Computed values

[r2SCAN+rVV10] C5H12Te4 in I-4, #82 (remark: doubtful): hole mass (harmonic mean over directions) = 1.890 m_e
[DFT-LDA] VMo8 in I4/mmm, #139: lowest optical phonon at the zone centre (negative if imaginary) = 149.4 cm⁻¹
[PET-MAD-S 1.6 (machine-learned potential)] SrYLuF8 in C2/c, #15: transverse speed of sound in a polycrystal = 2.401 km/s, elastic Debye temperature = 341.8 K
[r2SCAN+D3(BJ)-ATM] C9H6FNO3Te in P-1, #2: volume = 10.9 Å³/atom
[HSE06+D3] C13H10N4Te5 in C2, +0.75% biaxial strain in the (010) plane: calculated band gap = 1.97 eV
[rev-vdW-DF2] SnPTe3 in R-3, #148: density of states within about 0.2 eV of the Fermi level = 0.145 states/eV per atom
[LAK] MgGeSe3 in Pnma (remark: doubtful: it includes the strain energy of another functional's geometry): energy of formation = -0.37 eV/atom
[r2SCAN+rVV10] C12H20CoN2O12 in C2/m, #12, at 1 GPa: lowest optical phonon at the zone centre (negative if imaginary) = -599.1 cm⁻¹
[vdW-DF2] C30H15IN9 in P1, at 1 GPa (remark: doubtful: the cell isn't fully relaxed): volume = 11.6 Å³/atom; vs lab value: C30H15IN9 (P1) at ambient pressure: volume 12.48 Å³/atom (293 K, diffraction)
[SevenNet-l3i5 (machine-learned potential)] AuBiOSe in P4/nmm, #129: lowest optical phonon at the zone centre (negative if imaginary) = -89.06 cm⁻¹
[r2SCAN meta-GGA] PbZrP2O8 in C2/m, on the lattice of BaZrP2O8: calculated band gap = 4.47 eV
[PET-OMAD-S (machine-learned potential)] AgIn2F7 in R-3m, #166, -2.25% uniaxial strain along [0001]: volume = 13.2 Å³/atom
[DFT (PBEsol)] rhombohedral UCdO4, +1.5% biaxial strain in the (0001) plane: static permittivity = 24.4
[r2SCAN+D3(BJ)] HfZr2S3Se3 in Cm: shortest distance from Zr to its first shell of neighbours = 2.559 Å, longest distance from Zr to its first shell of neighbours = 2.692 Å
[DD-r2SCANH] C12H12O4 in C2/m: calculated smallest direct gap = 8.150 eV
[vdW-DF-cx] Zr3W3C5 in Cm, #8, -1% biaxial strain in the (001) plane: density of states within about 0.4 eV of the Fermi level = 0.372 states/eV per atom
[HSE06 hybrid DFT] LuTeSe2O in P4/nmm, #129: density of states within about 0.2 eV of the Fermi level = 0.105 states/eV per atom
[mBEEF] Ta4HfW5 in P4/mmm: energy of formation = -0.05 eV/atom
[DFT (PBEsol)] NbV2Si6 in C222, on the lattice of NbV2Ge6: calculated band gap = 0.00 eV
[r2SCAN meta-GGA] In4PAsSb2 in Ama2, #40: density = 5.410 g/cm³, mean distance to the nearest neighbour = 2.657 Å, lattice constant a = 8.885 Å, lattice constant b = 8.903 Å, lattice constant c = 12.55 Å
[MACE-MPA-0 (machine-learned potential)] La2RhIn4Pb2 in I4/mmm: energy of formation = -0.51 eV/atom
[HSE06 hybrid DFT] Rb2TeBr2Cl2I2 in C2/m, #12, -3% uniaxial strain along [010]: calculated smallest direct gap = 2.803 eV, hole mass (harmonic mean over directions) = 1.339 m_e, energy relative to the unstrained cell = 1.024 meV/atom, uniaxial stress, positive in tension = -0.253 GPa
[PET-OMat-S (machine-learned potential)] Ca6Y2O in Fm-3m (remark: without LO-TO splitting): top optical phonon = 219 cm-1
[r2SCAN meta-GGA] Zr5PtFe4 in P4/mmm, spins ferromagnetic (remark: doubtful: it includes the strain energy of another functional's geometry): energy of formation = -0.24 eV/atom